As measured, P2 S8 Zn3 (P-4n2) has a band gap of 3.12 eV (optical). HSEsol gives P2 S8 Zn3 [P-4n2] a theoretical Eg of 3.39 eV.

vdW-DF2 predicts that hexagonal YSi2 has a formation enthalpy of -0.25 eV per atom.

Measurements on Sm (R-3m) find an ordered moment of 0.1 μB (rhombohedral, for Sm). OFR2 gives alpha-Sm (remark: 4f moments left out) a local spin moment on Sm of 0.00 μB.

Experiment gives Ti2O3 (R-3c) a bulk modulus of 208 GPa. HSEsol gives corundum-type Ti2O3 [R-3c] a K0 of 211 GPa.

MS2 predicts that α-MnMoO4 [C2/m] (remark: in its own antiferromagnetic order) has a net spin moment of 0.00 μB/atom.

In the lab, ScIr (Pm-3m) shows a volume of 16.48 Å³/atom (diffraction). LAK predicts that CsCl-type ScIr has an atomic volume of 17.1 A^3/atom.

HSE06+D3 gives B3 N1 O10 Pb3 [Pnma] a formation enthalpy of -1.65 eV per atom.

r²SCAN, corrected for spin-orbit coupling gives half-Heusler TiPtSn a theoretical Eg of 0.87 eV.

As measured, MoO3 (Pnma) has a volume of 12.69 Å³/atom (diffraction). r²SCAN+rVV10 predicts that α-MoO3 [Pnma] has an atomic volume of 12.4 A^3/atom.

r²SCAN+D4 predicts that Rb1 Se2 Tb1 [R-3m] (remark: 4f levels left out) has a theoretical Eg of 2.28 eV.

HSEsol predicts that monoclinic Bi3FeMo2O12 has a unit cell dimension a of 16.781 Å, a cell parameter along the b axis of 11.531 Å, a cell parameter along the c axis of 5.233 Å and a lattice angle β of 107.47 degrees.

When Cl1 Nb1 O8 Pb2 Se2 (monoclinic) is measured, the band gap is 3.67 eV. HSE06+D3 gives Cl1 Nb1 O8 Pb2 Se2 [P21] a theoretical Eg of 3.61 eV.

When CuGaSe2 (I-42d) is measured, a = 5.6 Å (chalcopyrite, X-ray diffraction). rVV10 predicts that chalcopyrite CuGaSe2 [I-42d] has a unit cell dimension a of 5.714 Å and a cell parameter along the c axis of 11.343 Å.

r2SCAN predicts that Bi5 Cs1 Ti3 [P6/mmm] has a binding energy per atom relative to free atoms of 3.29 eV per atom.

Experimentally, BiCuOSe (P4/nmm) has a = 3.929, c = 8.929 Å (powder XRD). HSE06 predicts that BiCuOSe [P4/nmm] has a unit cell dimension a of 3.916 Å and a cell parameter along the c axis of 9.014 Å.

In experiments on LiIO3 (P63), a = 5.481 Å. PBEsol gives α-LiIO3 a unit cell dimension a of 5.414 Å and a cell parameter along the c axis of 5.086 Å.